Computed values

As measured, unstrained TiO2 (anatase, I41/amd) has a highest zone-centre phonon of 639 cm⁻¹ (powder, Raman).
Task: estimate the DFT-PBEsol result for anatase titanium(IV) oxide ((100)-plane biaxial strain: -2%) (remark: without LO-TO splitting).
Answer: highest zone-center phonon frequency 662 cm-1